Simulation summary

| Crystal | Space group | System | Theory | Result | experiment |
|---|---|---|---|---|---|
| hexagonal titanium diboride | - | - | HISS | volume 8.3 Å³/atom | volume = 8.59 Å³/atom (diffraction) |
| trigonal BiCdCl6Tl | P312 | - | DFT-LDA | theoretical smallest direct gap 3.419 eV | - |
| trigonal Cl6CsPbTl | P312 | (11-20) plane strained biaxially by +2%, remaining dimensions unchanged | MACE-MPA-0 (machine-learned potential) | energy relative to the unstrained cell 2.201 meV/atom; mean in-plane stress, positive in tension 0.396 GPa | - |
| tetragonal AuBaGe2Zn | I4mm | - | DFT (PBEsol) | elastic constant C33 103.4 GPa; elastic constant C44 38.35 GPa; Drude plasma energy (mean over directions) 4.240 eV; Drude plasma energy (in the basal plane) 4.229 eV; Drude plasma energy (along c) 4.261 eV; resistivity times mean free path, ρλ (mean over directions) 21.39 10⁻¹⁶ Ω m² | - |
| monoclinic ordered Si0.5Ge2.5Sb4 | Cc | - | DFT (PBEsol) | theoretical band gap 0.00 eV | - |
| monoclinic SSnTe | C2/m | (100) in-plane biaxial strain of +1.6% | rev-vdW-DF2 | lowest optical phonon at the zone centre (negative if imaginary) 52.31 cm⁻¹ | - |
| tetragonal ordered Cs2S0.5Se0.5 | P4/mmm | - | PET-OMat-S (machine-learned potential) | bulk modulus 13 GPa | - |
| tetragonal Al2CuGaLa | I4mm | (001) in-plane biaxial strain of -3% | HSE06 hybrid DFT | density of states within about 0.2 eV of the Fermi level 0.183 states/eV per atom; energy relative to the unstrained cell 12.95 meV/atom; mean in-plane stress, positive in tension -3.788 GPa | - |
| Sn2Ge3S2Te3 | Cm | +1% uniaxial strain along [100], other dimensions held | r2SCAN meta-GGA | lowest optical phonon at the zone centre (negative if imaginary) 34.29 cm⁻¹ | - |
| Ba2PbF6 | Immm | +1.6% biaxial strain in the (010) plane | SevenNet-l3i5+D3(BJ) (machine-learned potential) | lowest optical phonon at the zone centre (negative if imaginary) -45.37 cm⁻¹ | - |
| trigonal ordered Sn0.125Ge0.75Si0.125 | P3m1 | under an applied pressure of 0.5 GPa | PET-MAD-S 1.6 (machine-learned potential) | lowest optical phonon at the zone centre (negative if imaginary) 42.47 cm⁻¹ | - |
| tetragonal Al2VZn | I-4m2 | - | HISS | elastic Debye temperature 538.4 K | - |